Q: What does DFT-r2SCAN give for Mg<sub>4</sub>Ag<sub>3</sub>Au (Im-3m)?
A: The lattice parameter along the a axis is 6.582 angstrom.

Q: What does PBE+D3(BJ) give for MoReS<sub>2</sub>Te<sub>2</sub> (Cm)?
A: The lattice parameter along the a axis is 12.89 angstrom, the unit-cell parameter b is 3.262 angstrom, the length of lattice vector c is 5.730 angstrom, the calculated density is 8.388 g/cc, the ⟨d<sub>NN</sub>⟩ is 2.489 angstrom and the lattice parameter β (conventional cell) is 98.67 °.

Task: estimate the DFT-PBEsol result for HfWTi<sub>2</sub>O<sub>8</sub> (Cmm2).
Answer: lattice parameter along the a axis 6.596 angstrom, unit-cell parameter b 6.706 angstrom and length of lattice vector c 6.040 angstrom

Task: estimate the DFT-PBE result for ilmenite potassium metaantimonate.
Answer: lattice parameter along the a axis 5.482 angstrom, length of lattice vector c 18.58 angstrom, calculated density 4.302 g/cc, ⟨d<sub>NN</sub>⟩ 2.146 angstrom and avg. distance from Sb to its 6 NNs 2.039 angstrom
When KSbO3 (R-3) is measured, a = 5.361, c = 18.211 Å (diffraction).

Q: What does rev-vdW-DF2 give for Ge2InSbTe5 (P3m1)?
A: The lattice parameter along the a axis is 4.235 angstrom and the length of lattice vector c is 17.26 angstrom.

Task: estimate the DFT-PBE result for C substituting for P (site 6 of 6) in AlGa3B2P6 (Pm) (8.33% C).
Answer: lattice parameter along the a axis 6.365 angstrom, unit-cell parameter b 3.524 angstrom, length of lattice vector c 8.963 angstrom, mean dopant-site bond length (CN = 4) 1.893 angstrom and volume change per atom -4.332 %

Task: estimate the DFT-PBE result for yttrium orthoaluminate (Imma).
Answer: lattice parameter along the a axis 5.249 angstrom, unit-cell parameter b 7.501 angstrom, length of lattice vector c 5.278 angstrom, calculated density 5.239 g/cc, ⟨d<sub>NN</sub>⟩ 1.974 angstrom and avg. distance from Y to its 5 NNs 2.322 angstrom
Experiment gives YAlO3 (perovskite, Pnma) a density of 5.37 g/cm³ (single crystal).

Task: estimate the PBE+D3(BJ) result for As substituting for Se in TiSnS3Se (P3m1) (1 in 4).
Answer: lattice parameter along the a axis 3.567 angstrom, length of lattice vector c 11.31 angstrom, mean dopant-site bond length (CN = 3) 2.594 angstrom and volume change per atom -1.355 %